Calculated properties

According to r2SCAN+rVV10, Pb at the Ga position (PbGa) in GaIn5S3Se3 (P3m1) (substitution level 1/4) (remark: doubtful: the moment doesn't fit the electron count, so bands are partly filled on this k-mesh) has a calculated widest band gap in the vicinity of the Fermi level of 0.228 eV and a calculated electronic gap between occupied and empty levels of 0.000 eV. According to HSE06, Ga substituting for Ge in Na2CdGeSe4 (I-4) (1 in 4) has a calculated widest band gap in the vicinity of the Fermi level of 2.456 eV and a calculated electronic gap between occupied and empty levels of 0.000 eV. At the r2SCAN+D3(BJ) level, a neutral Zn-site vacancy (VZn) in N4Ta2Zn (Fd-3m) (supercell size: 28 atoms) shows a calculated widest band gap in the vicinity of the Fermi level of 0.641 eV and a calculated electronic gap between occupied and empty levels of 0.000 eV. According to HSE06, vanadium at the Se position in beta-indium(II) selenide (P6_3/mmc) (substitution level 1/16) (remark: doubtful: the moment doesn't fit the electron count, so bands are partly filled on this k-mesh) has a calculated widest band gap in the vicinity of the Fermi level of 0.232 eV, a calculated electronic gap between occupied and empty levels of 0.000 eV, a total magnetic moment per cell of 3.5 μB and a max. atomic spin moment m_s of 2.855 μB. In the lab, undoped InSe (P63/mmc) shows a band gap of 1.28 eV.